Simulation summary

We ran revPBE+D3 on β-potassium chromate(VI) and found that its optical permittivity ε_opt is 2.70.
When tetragonal CeCu2Si2 (I4/mmm) is calculated with rVV10, the shear modulus (isotropic average) is 70.7 GPa, the isotropic modulus of elasticity E is 175 GPa, the ν (polycrystalline) is 0.238, the elastic modulus C11 is 201 GPa, the elastic modulus C12 is 49.9 GPa and the elastic modulus C13 is 79.8 GPa.
When monoclinic K2EuSiSe5 (P21/c) is calculated with HSE06+D3, the V/N is 26.9 A^3/atom. When it is measured, the volume is 28.44 Å³/atom (171 K, diffraction).
We ran r2SCAN0 on tetragonal Pb2MnO4 (P-421c) and found that its formation energy from the elements is -1.47 eV atom⁻¹.